First-principles data

Formula; Symmetry; System; Theory; Remark; Result; experiment
ordered ZnS0.5Se0.5; P-4m2; -; DFT (r2SCAN); -; lowest q = 0 optical phonon frequency ν_opt (minus sign if imaginary) 64.23 cm⁻¹; -
W2VC2Si; Amm2; -; HSEsol+SOC; -; theoretical band gap 0.0 eV; -
RbAgC2; P4/mmm; -; rMS-RPBEl; -; ΔEf 0.3 eV atom⁻¹; -
Ta2NbHfGe2; Cmcm; -; PET-MAD-S 1.6 (machine-learned potential); without LO-TO splitting; highest Γ-point phonon frequency 263 cm⁻¹; -
PtCr5; Cmmm; -; AM05; doubtful; magnetic moment per atom 0.5 μB per atom; -
Ag4BC; P4/mmm; -; HISS; -; electronic DOS in a window of about ±0.2 eV centered on the Fermi energy 0.386 states/eV per atom; -
Ru2MoNb3; Cmmm; (001) biaxial strain, ε = -1.5%; LAK; -; electronic DOS in a window of about ±0.2 eV centered on the Fermi energy 0.636 states/eV per atom; -
MnP-type PtGe; Pnma; (100) biaxial strain, ε = +1.5%; vdW-DF2; -; cell volume per atom 19 Å³ per atom; unstrained PtGe (Pnma): volume 16.08 Å³/atom (diffraction)
Ge2O3; R-3; -; r²SCAN+rVV10; -; ΔEf -1.6 eV atom⁻¹; -
B2AsP; P3m1; 1:1 superlattice; DFT (PBEsol); -; "mean κ_lat (T = 300 K) 345.0 W/(m K); in-plane (⊥ c) lattice thermal conductivity at 300 K 401.5 W/(m K); phonon thermal conductivity along the c-axis at 300 K 231.9 W/(m K); mean κ_lat of the monoisotopic crystal at T = 300 K 368.0 W/(m K)"; -
Al2BaS4; Cccm; -; DD-RSH-CAM; -; theoretical Eg^dir 5.736 eV; Al2BaS4 (cubic, Pa-3): band gap 4.1 eV
Bi2Ca5O2; P4/mmm; -; WC; -; cell volume per atom 24 Å³ per atom; -